MoNbAg2Al4 (Pmm2); PET-MAD-S 1.6 (machine-learned potential); volume 16.0 Å³/atom
PtS<sub>2</sub> (platinum disulfide) (P-3m1), biaxially strained by -0.8% in the (0001) plane; GFN1-xTB (tight binding); energy relative to the unstrained cell 0.344 meV/atom; mean in-plane stress, positive in tension -0.311 GPa
HfTa<sub>2</sub>C<sub>2</sub>Si (P3m1); PET-OMat-S (machine-learned potential) (remark: without LO-TO splitting); highest zone-center phonon frequency 629 cm-1
Mg<sub>2</sub>SnSiO<sub>6</sub> (R3), uniaxial [0001] strain of +3.6%, laterally clamped; r2SCAN; theoretical band gap 4.31 eV
Fe<sub>2</sub>Ni<sub>2</sub>N (P4/mmm), biaxially strained by -2.4% in the (001) plane; PBE; density of states within about 0.2 eV of the Fermi level 0.850 states/eV per atom; spin polarisation near the Fermi level -62.77 %; largest spin moment on one atom 2.756 μB; energy relative to the unstrained cell 16.85 meV/atom; mean in-plane stress, positive in tension -11.22 GPa
3R-tantalum disulfide; LDA; density of states at the Fermi level 0.785 states/eV per atom; mean Fermi velocity 2.790 10⁵ m/s
wurtzite gallium nitride, -2.4% uniaxial strain parallel to [1-100]; Stillinger-Weber (force field) (remark: without LO-TO splitting); highest zone-center phonon frequency 876 cm-1; vs lab value: unstrained GaN (P63mc): highest zone-centre phonon 692 cm⁻¹ (300 K, inelastic x-ray scattering)
ordered W<sub>0.75</sub>Mo<sub>0.25</sub>O<sub>3</sub> (P4); PBE; mean electron effective mass 0.23 m_e